When ordered Ga<sub>0.8</sub>Al<sub>0.2</sub>As<sub>0.8</sub>Sb<sub>0.2</sub> in R3m, No. 160 is calculated with PBEsol, the volume is 24 Å³ per atom.
We ran r²SCAN on TaW5Pt2 in P-4m2 and found that its volume is 16 Å³ per atom.
We ran PBEsol on Fe7Co2 in P-3m1 and found that its volume is 11 Å³ per atom.
When SrZnO2 in P3121 is calculated with MACE-MPA-0+D3(BJ) (machine-learned potential), the volume is 15 Å³ per atom. In the lab, SrZnO2 (Pnma) shows a volume of 13.90 Å³/atom (diffraction).
When ordered Cd<sub>0.5</sub>Hg<sub>0.5</sub>Te<sub>0.125</sub>S<sub>0.875</sub> in P1, No. 1 is calculated with r²SCAN, the volume is 27 Å³ per atom.
When Ba<sub>2</sub>LaRh in P4/nmm, No. 129 is calculated with r2SCAN+rVV10, the volume is 42 Å³ per atom.
We ran HSE06 on Ga<sub>2</sub>SSi in I-42d, No. 122 and found that its volume is 22 Å³ per atom.
When Hf<sub>2</sub>NiP in P2<sub>1</sub>/m, No. 11 is calculated with r²SCAN, the volume is 16 Å³ per atom.